DFT results

r²SCAN run on cubic TaRhNi4 in F-43m, #216, -2% biaxial strain in the (111) plane finished: lattice constant a = 6.537 Å, crystal density = 12.34 g/cc, mean distance to the closest neighbouring atom = 2.416 Å, shortest center-to-vertex distance in the Ta coordination polyhedron = 2.679 Å, distance from tantalum to the furthest atom in its first coordination sphere = 2.918 Å, ε⊥ (normal to the (111) plane) = 1.696 %
r²SCAN run on In7P5As2 in I-4m2 finished: lattice constant a = 4.218 Å, c-axis length = 41.69 Å, crystal density = 4.962 g/cc, mean distance to the closest neighbouring atom = 2.574 Å
GGA-PBEsol run on tetragonal FeNi5 in P4/mmm, #123, +1% biaxial strain in the (001) plane finished: lattice constant a = 2.482 Å, c-axis length = 10.33 Å, crystal density = 9.114 g/cc, mean distance to the closest neighbouring atom = 2.454 Å, shortest center-to-vertex distance in the Ni coordination polyhedron = 2.439 Å, distance from nickel to the furthest atom in its first coordination sphere = 2.482 Å
HSE06+D3 run on CClN in I4mm, at 3 GPa finished: lattice constant a = 4.561 Å, c-axis length = 5.486 Å, crystal density = 1.789 g/cc, mean distance to the closest neighbouring atom = 1.302 Å, shortest center-to-vertex distance in the C coordination polyhedron = 1.155 Å, distance from carbon to the furthest atom in its first coordination sphere = 1.155 Å
HSE06 run on orthorhombic MgHg2Zn3Te6 in Pmm2, #25, at 2 GPa finished: lattice constant a = 4.408 Å, lattice parameter b = 4.415 Å, c-axis length = 18.81 Å, crystal density = 6.293 g/cc, mean distance to the closest neighbouring atom = 2.682 Å
r²SCAN run on cubic Pt7Cu in Fm-3m, #225 finished: lattice constant a = 7.812 Å, crystal density = 19.91 g/cc, mean distance to the closest neighbouring atom = 2.762 Å; vs measured: a = 7.789 Å (diffraction), density = 19.958 g/cm³ (kitagohaite, Ca7Ge type, calculated from X-ray cell)
rVV10 run on monoclinic As2TeSeBr2 in Pm, #6, Pm order with 62% unlike pairs finished: lattice constant a = 6.344 Å, lattice parameter b = 3.969 Å, c-axis length = 7.155 Å, crystal density = 4.758 g/cc, mean distance to the closest neighbouring atom = 2.601 Å
HSE06 run on LuSeH in P-6m2 finished: lattice constant a = 3.758 Å, c-axis length = 3.845 Å, crystal density = 9.001 g/cc, mean distance to the closest neighbouring atom = 2.413 Å; vs measured: a = 3.747 Å
rev-vdW-DF2 run on SnVMoS6 in P3m1 finished: lattice constant a = 3.406 Å, c-axis length = 17.21 Å, crystal density = 4.399 g/cc, mean distance to the closest neighbouring atom = 2.457 Å, shortest center-to-vertex distance in the Mo coordination polyhedron = 2.455 Å, distance from molybdenum to the furthest atom in its first coordination sphere = 2.456 Å
r²SCAN run on tetragonal TaMoN in P4/nmm, #129, +2% uniaxial strain along [001] finished: lattice constant a = 3.068 Å, c-axis length = 7.986 Å, crystal density = 12.86 g/cc, mean distance to the closest neighbouring atom = 2.207 Å, shortest center-to-vertex distance in the N coordination polyhedron = 2.197 Å, distance from nitrogen to the furthest atom in its first coordination sphere = 2.318 Å; vs measured: unstrained TaMoN (Z phase, filled θ-CuTi type, P4/nmm): a = 3.081, c = 7.8 Å
GGA-PBEsol run on orthorhombic MnW5 in Cmmm, #65, spins alternating (001) planes finished: lattice constant a = 4.390 Å, lattice parameter b = 13.10 Å, c-axis length = 3.113 Å, crystal density = 18.07 g/cc, mean distance to the closest neighbouring atom = 2.652 Å
r²SCAN run on trigonal InGaP2 in P3m1, #156 finished: lattice constant a = 4.000 Å, c-axis length = 6.621 Å, crystal density = 4.461 g/cc, mean distance to the closest neighbouring atom = 2.413 Å, shortest center-to-vertex distance in the In coordination polyhedron = 2.501 Å, distance from indium to the furthest atom in its first coordination sphere = 2.557 Å
HSE06 run on SiO2 in Cc, +1.5% biaxial strain in the (001) plane finished: lattice constant a = 5.176 Å, lattice parameter b = 8.909 Å, c-axis length = 8.387 Å, crystal density = 2.064 g/cc, mean distance to the closest neighbouring atom = 1.606 Å, shortest center-to-vertex distance in the O coordination polyhedron = 1.603 Å; vs measured: SiO2 (Cc): a = 18.49, b = 4.991 Å (single crystal, single-crystal X-ray diffraction, on the paper's own axes); unstrained SiO2 (low tridymite (monoclinic), Cc): density = 2.26 g/cm³
r²SCAN run on Zr6CuSn in Pm-3, +2% uniaxial strain along [111] finished: lattice constant a = 5.552 Å, crystal density = 7.081 g/cc, mean distance to the closest neighbouring atom = 2.803 Å, shortest center-to-vertex distance in the Sn coordination polyhedron = 3.102 Å, distance from tin to the furthest atom in its first coordination sphere = 3.136 Å, avg. transverse strain εT = -0.599 %
HSE06 run on monoclinic BaLaNiSbO6 in Cm, #8 finished: lattice constant a = 9.828 Å, lattice parameter b = 5.685 Å, c-axis length = 5.718 Å, crystal density = 7.051 g/cc, mean distance to the closest neighbouring atom = 2.099 Å, conventional unit-cell parameter β = 125.4 deg
r²SCAN run on orthorhombic TiTa2Ge6 in C222, #21, +0.8% uniaxial strain along [001] finished: lattice constant a = 4.929 Å, lattice parameter b = 8.558 Å, c-axis length = 6.820 Å, crystal density = 9.762 g/cc, mean distance to the closest neighbouring atom = 2.671 Å, shortest center-to-vertex distance in the Ge coordination polyhedron = 2.662 Å
r²SCAN run on Hf3NbCN2 in Imm2 finished: lattice constant a = 4.436 Å, lattice parameter b = 4.552 Å, c-axis length = 9.103 Å, crystal density = 12.07 g/cc, mean distance to the closest neighbouring atom = 2.201 Å
GGA-PBEsol run on monoclinic Co2Pd3Ni4 in C2/m, #12 finished: lattice constant a = 10.80 Å, lattice parameter b = 3.612 Å, c-axis length = 5.775 Å, crystal density = 10.39 g/cc, mean distance to the closest neighbouring atom = 2.466 Å, conventional unit-cell parameter β = 107.6 deg
r²SCAN run on rhombohedral Ag3Au3O4 in R-3m, #166, +1.2% uniaxial strain along [0001] finished: lattice constant a = 6.545 Å, c-axis length = 13.48 Å, crystal density = 9.745 g/cc, mean distance to the closest neighbouring atom = 2.023 Å, shortest center-to-vertex distance in the Ag coordination polyhedron = 2.027 Å, distance from silver to the furthest atom in its first coordination sphere = 2.027 Å
GGA-PBEsol run on trigonal PtAl5 in P-3m1, #164 finished: lattice constant a = 2.885 Å, c-axis length = 13.13 Å, crystal density = 5.793 g/cc, mean distance to the closest neighbouring atom = 2.713 Å
r²SCAN run on orthorhombic Y5HfZn6 in Immm, #71 finished: lattice constant a = 4.972 Å, lattice parameter b = 6.981 Å, c-axis length = 14.95 Å, crystal density = 6.499 g/cc, mean distance to the closest neighbouring atom = 2.940 Å
r²SCAN run on trigonal CV2 in P-3m1, #164, +2.4% uniaxial strain along [0001] finished: lattice constant a = 2.866 Å, c-axis length = 4.610 Å, crystal density = 5.769 g/cc, mean distance to the closest neighbouring atom = 2.022 Å, shortest center-to-vertex distance in the C coordination polyhedron = 2.022 Å, distance from carbon to the furthest atom in its first coordination sphere = 2.022 Å; vs measured: unstrained CV2 (Mo2C type, P-3m1): a = 2.9, c = 4.587 Å, density = 5.75 g/cm³ (x-ray)
r²SCAN run on orthorhombic Y6Ir3CoNi2Zn3 in Imm2, #44, -1.5% uniaxial strain along [001] finished: lattice constant a = 8.277 Å, lattice parameter b = 12.56 Å, c-axis length = 5.502 Å, crystal density = 8.606 g/cc, mean distance to the closest neighbouring atom = 2.623 Å, shortest center-to-vertex distance in the Y coordination polyhedron = 2.822 Å
r2SCAN+D3(BJ) run on trigonal Ti2Pt3S3Se7 in P3m1, #156, at 2 GPa finished: lattice constant a = 3.597 Å, c-axis length = 26.56 Å, crystal density = 7.421 g/cc, mean distance to the closest neighbouring atom = 2.474 Å, shortest center-to-vertex distance in the Ti coordination polyhedron = 2.447 Å, distance from titanium to the furthest atom in its first coordination sphere = 2.570 Å
r2SCAN+D3(BJ) run on monoclinic C5H13O3P in P2_1/c, #14, at 1 GPa finished: lattice constant a = 6.710 Å, lattice parameter b = 10.12 Å, c-axis length = 11.19 Å, crystal density = 1.400 g/cc, mean distance to the closest neighbouring atom = 1.135 Å, shortest center-to-vertex distance in the H coordination polyhedron = 1.015 Å; vs measured: C5H13O3P (P21/c): a = 6.862 Å (single crystal, 100 K, single-crystal diffraction, on the paper's own axes)
r²SCAN run on SrNiCuSi in P63mc, +1.6% uniaxial strain along [11-20] finished: lattice constant a = 4.059 Å, c-axis length = 10.58 Å, crystal density = 5.181 g/cc, mean distance to the closest neighbouring atom = 2.511 Å, shortest center-to-vertex distance in the Cu coordination polyhedron = 2.379 Å, distance from copper to the furthest atom in its first coordination sphere = 2.468 Å
r²SCAN run on tetragonal FeIr6Cu in P4/mmm, #123, -1.2% uniaxial strain along [110] finished: lattice constant a = 3.789 Å, c-axis length = 7.640 Å, crystal density = 19.27 g/cc, mean distance to the closest neighbouring atom = 2.663 Å, shortest center-to-vertex distance in the Ir coordination polyhedron = 2.663 Å, distance from iridium to the furthest atom in its first coordination sphere = 2.701 Å
HSE06 run on monoclinic AuCuO in P2_1/m, #11, -0.5% biaxial strain in the (100) plane finished: lattice constant a = 4.607 Å, lattice parameter b = 6.384 Å, c-axis length = 6.270 Å, crystal density = 9.970 g/cc, mean distance to the closest neighbouring atom = 1.927 Å, shortest center-to-vertex distance in the O coordination polyhedron = 1.861 Å
GGA-PBEsol run on monoclinic Au2InBi2 in P2_1/m, #11, -1.6% biaxial strain in the (100) plane finished: lattice constant a = 5.928 Å, lattice parameter b = 4.443 Å, c-axis length = 9.647 Å, crystal density = 12.12 g/cc, mean distance to the closest neighbouring atom = 2.807 Å, shortest center-to-vertex distance in the Au coordination polyhedron = 2.757 Å
HSE06 run on orthorhombic CaZn2O3 in Immm, #71, at 15 GPa finished: lattice constant a = 3.026 Å, lattice parameter b = 4.106 Å, c-axis length = 10.17 Å, crystal density = 5.751 g/cc, mean distance to the closest neighbouring atom = 2.019 Å, shortest center-to-vertex distance in the O coordination polyhedron = 1.900 Å
r²SCAN run on tetragonal Ta2Co in I4/mcm, #140, +1.6% uniaxial strain along [001] finished: lattice constant a = 6.058 Å, c-axis length = 5.049 Å, crystal density = 15.08 g/cc, mean distance to the closest neighbouring atom = 2.574 Å, shortest center-to-vertex distance in the Ta coordination polyhedron = 2.598 Å, distance from tantalum to the furthest atom in its first coordination sphere = 3.212 Å; vs measured: unstrained Ta2Co (I4/mcm): a = 6.116, c = 4.969 Å (diffraction)
r²SCAN run on rhombohedral Mo2V2C3 in R3m, #160, at 16 GPa finished: lattice constant a = 2.919 Å, c-axis length = 28.45 Å, crystal density = 7.827 g/cc, mean distance to the closest neighbouring atom = 2.049 Å, shortest center-to-vertex distance in the V coordination polyhedron = 1.984 Å, distance from vanadium to the furthest atom in its first coordination sphere = 2.071 Å